First-principles data

At the r2SCAN level, VPO5 [P42/mbc] (+1% uniaxial strain parallel to [001]) shows a static dielectric constant ε_0 of 11. According to MACE-MPA-0 (machine-learned potential), Co2Fe3Pd2 [Imm2] has a bulk modulus K of 157 GPa. According to revTPSS, TaMg3O4 [Cmmm] (at the lattice parameters of Mg3VO4) has a density of states N(E) averaged over approximately E_F ± 0.4 eV of 0.301 states/eV per atom. At the rMS-RPBEl level, CB4Cl6O [R3m] (+3% shear deformation between [0001] and [11-20]) (remark: doubtful) shows a reciprocal of the direction-averaged inverse hole effective mass of 4.781 m_0. At the LDA level, Rh5Cr [P4/mmm] (+2.4% uniaxial strain parallel to [100]) shows a density of states N(E) averaged over approximately E_F ± 0.2 eV of 1.201 states/eV per atom. In the lab, Co2B (I4/mcm) at ambient pressure shows a saturation moment per atom of 0.5222 μB (single crystal, easy-axis spontaneous magnetization from Arrott-Belov plots). At the PBEsol level, Co2B [I4/mcm] (at 5 GPa) shows a net magnetization of 0.6 μ_B/atom. At the GW (G0W0@PBE) level, AlIn2Sb3 [Imm2] shows a computed bandgap energy of 0.7 eV. According to N12, C12H8Br2AuN4 [P-1] (remark: doubtful: a missing or small moment may come from starting with too little spin, or none) has a density of states N(E) averaged over approximately E_F ± 0.4 eV of 0.104 states/eV per atom. According to r2SCAN, In3AlP4 [R-3m] (at 6 GPa) (remark: doubtful: the k-mesh, or the interpolation on it, may be too coarse) has a density of states N(E) averaged over approximately E_F ± 0.2 eV of 0.400 states/eV per atom. At the PBEsol level, PbVO2 [R-3m] (parallel (FM) spin order) shows a unit-cell parameter a of 3.086 angstrom, a c-axis length of 20.68 angstrom, a volumetric mass density of 8.473 g/cm3 and a mean nearest-neighbour distance of 2.139 angstrom. At the HSE06 level, LiYbAg2Sb2 [P-3m1] (-1.5% biaxial strain in the (0001) plane) shows a density of states N(E) averaged over approximately E_F ± 0.2 eV of 0.332 states/eV per atom. At the r2SCAN+rVV10 level, InFe2Y2 [Cmmm] ((010)-plane biaxial strain: +1.6%) shows a density of states N(E) averaged over approximately E_F ± 0.2 eV of 0.785 states/eV per atom, a strain energy of 4.714 meV/atom and a mean biaxial stress (tension positive) of 2.294 GPa. At the HSE12s level, Sc3Lu3P2As3Sb [Cm] shows a computed bandgap energy of 0.0 eV. According to r2SCAN, Co4MnV5 [P4/mmm] (remark: doubtful) has a volumetric mass density of 7.569 g/cm3, a mean nearest-neighbour distance of 2.491 angstrom, a unit-cell parameter a of 2.884 angstrom, a c-axis length of 14.38 angstrom and a mean bond length between the Co site and its 8 nearest neighbours of 2.500 angstrom. According to PBEsol+DMFT, AgNiRh2Co2 [Amm2] (at the lattice parameters of Co2Cu2NiAg) has a largest screened d-shell local moment in the paramagnetic phase of 1.315 μB, an instantaneous d-shell moment (maximum over sites) of 1.775 μB and a quasiparticle mass renormalisation of 2.665. At the PET-MAD-S 1.6 (machine-learned potential) level, TaHf2C2N [Imm2] shows a wavenumber of the lowest-lying optical phonon at the Brillouin zone centre (negative if imaginary) of 108.3 cm^-1. At the r2SCAN level, TiZnSn [P63/mmc] shows a volumetric mass density of 7.181 g/cm3, a mean nearest-neighbour distance of 2.746 angstrom, a unit-cell parameter a of 4.614 angstrom, a c-axis length of 5.820 angstrom and a mean bond length between the Sn site and its 3 nearest neighbours of 2.664 angstrom. At the PET-OMat-S (machine-learned potential) level, AlMnNb6 [Pm-3] shows a wavenumber of the lowest-lying optical phonon at the Brillouin zone centre (negative if imaginary) of 109.6 cm^-1. According to r2SCAN, AlNiCeSi3 [Cmcm] has a computed bandgap energy of 0.0 eV. At the MACE-MPA-0+D3(BJ) (machine-learned potential) level, Mg4Zn3O7 [R-3m] shows a bulk modulus K of 169 GPa. At the PBEsol level, stannite InMn2CuSe4 (+0.5% uniaxial strain parallel to [110]) shows a volume per atom of 23 Å3/atom. At the HSE06 level, YbLiTe2 [P4/mmm] shows a ΔE relative to the R-3m configuration of 105.5 meV/atom. In the lab, Kr (solid, Fm-3m) shows a band gap of 11.7 eV (from Wannier series limit, n=2 and 3 lines, optical exciton series). At the SCAN level, Kr [P63/mmc] shows a computed bandgap energy of 8.0 eV. According to rev-vdW-DF2, AgH4WNTe4 [I-4] has a strong optical absorption onset E_onset at 10 μm⁻¹ of 0.883 eV, a reflectance R at λ = 589 nm of 37.83 %, a real refractive index (589 nm) of 2.968, a k at 589 nm of 1.831, a real refractive index (193 nm) of 1.765 and a k at 193 nm of 1.782. At the EAM (force field) level, Ag7Ni2 [I4/mmm] (started as I4/mmm) shows a volume per atom of 16 Å3/atom. At the r2SCAN level, IrRh2Pt12 [I4/m] (at 20 GPa) shows a unit-cell parameter a of 6.080 angstrom, a c-axis length of 11.50 angstrom, a volumetric mass density of 21.40 g/cm3, a mean nearest-neighbour distance of 2.705 angstrom, a shortest bond length from Pt to its first coordination sphere of 2.703 angstrom and a longest Pt bond length in the first coordination shell of 2.755 angstrom. At the GAM level, GdOH [R-3m] shows a θ_D from elastic constants of 375.9 K. According to r2SCAN, Ni4Co3Fe [Immm] (under biaxial strain of +1.6% in the (100) plane, other dimensions fixed) has a density of states N(E) averaged over approximately E_F ± 0.2 eV of 0.808 states/eV per atom, a spin polarisation in the vicinity of the Fermi level of -65.40 %, a highest spin magnetic moment among all atomic sites of 2.996 μB, a strain energy of 6.904 meV/atom and a mean biaxial stress (tension positive) of 6.545 GPa. According to CAM-B3LYP, GaAlNa4F10 [C2/m] (+1.8% shear deformation between [100] and [010]) has a computed bandgap energy of 11.3 eV. At the r2SCAN+rVV10 level, HgPb2O2Cl2 [C2/m] ((010)-plane biaxial strain: +2.4%) shows a strong optical absorption onset E_onset at 10 μm⁻¹ of 3.512 eV, a reflectance R at λ = 589 nm of 16.65 %, a real refractive index (589 nm) of 2.379, a k at 589 nm of 0.000, a real refractive index (193 nm) of 2.158 and a k at 193 nm of 1.276. According to PET-MAD-S 1.6 (machine-learned potential), CsRbAgBi [Ama2] has a volume per atom of 42 Å3/atom. According to r2SCAN, BaRuPF [P4/nmm] (-1% uniaxial strain along [100]) has a density of states N(E) averaged over approximately E_F ± 0.2 eV of 0.230 states/eV per atom, a strain energy of 0.749 meV/atom and a uniaxial tensile stress (negative in compression) of -1.210 GPa.